- rutile O$_{2}$Ru: DFT (LDA) atomic volume 10.1 Å³/atom [observed: volume 10.45 Å³/atom (diffraction)]
- CoCrCuFe (F-43m): PET-OMat-S (machine-learned potential) atomic volume 12.2 Å³/atom
- Ge$_{4}$Hf$_{2}$NbTa (Pmmm), under biaxial strain of +1.2% in the (001) plane: PBE+D3(BJ) atomic volume 17.5 Å³/atom
- C$_{3}$Cr$_{2}$N$_{3}$Zr$_{4}$ (P4mm), ↑↓↑↓ spin stacking of (100) planes: SCAN atomic volume 11.6 Å³/atom
- Cs$_{2}$NbO$_{6}$Ta (Fm-3m): MACE-MPA-0 (machine-learned potential) atomic volume 14.4 Å³/atom
- R8 Ge: DFT-PBE atomic volume 21.6 Å³/atom [observed: Ge (Fd-3m): volume 22.64 Å³/atom (298 K, diffraction)]
- B1 SeSr: DFT (LDA) atomic volume 28.8 Å³/atom [observed: volume 30.23 Å³/atom (diffraction)]
- LaNbS4 (I-4m2), at 3 GPa: MACE-MPA-0 (machine-learned potential) atomic volume 27.3 Å³/atom
- ordered In$_{0.8}$Ga$_{0.2}$P (I-4m2): DFT-PBE atomic volume 25.3 Å³/atom
- CSi (Imm2), under biaxial strain of -4.5% in the (001) plane: Tersoff (force field) (remark: doubtful: it relaxed to a cell whose proportions differ from the given one's by over 8%) atomic volume 10.2 Å³/atom [observed: unstrained CSi (27-layer polytype, R3m): volume 10.34 Å³/atom (diffraction)]
- rutile NbO$_{2}$, P = 2 GPa: DFT-PBE atomic volume 12.2 Å³/atom [observed: NbO2 (I41/a) at ambient pressure: volume 11.71 Å³/atom (diffraction)]
- BaO$_{6}$SnSrZr (F-43m): DFT-PBEsol atomic volume 14.0 Å³/atom
- Mn2SSe (C2/m): DFT-PBEsol atomic volume 17.2 Å³/atom
- Pb$_{3}$Zr (I4/mmm): DFT-PBEsol atomic volume 26.1 Å³/atom
- CoNiSi$_{6}$V (I4mm), under biaxial strain of +1% in the (001) plane: MACE-MPA-0 (machine-learned potential) atomic volume 14.0 Å³/atom
- ordered In$_{0.5}$Ga$_{0.5}$N (P3m1), ordering with P3m1 symmetry, 25% of pairs unlike: GFN1-xTB (tight binding) atomic volume 15.0 Å³/atom